Benchmark for LiMoO2(AsO4) (Pna21)

Volume
- calculated, r²SCAN+rVV10: 11.2 Å³/atom
- calculated, DFT-r2SCAN: 11.41 Å³/atom
- experiment: 11.39 Å³/atom (diffraction)

Density
- calculated, DFT-r2SCAN: 4.43 g/cm³
- calculated, r²SCAN+rVV10: 3.75 g/cm³
- experiment: 4.43 g/cm³ (X-ray density)
- experiment: 4.35 g/cm³ (directly measured density)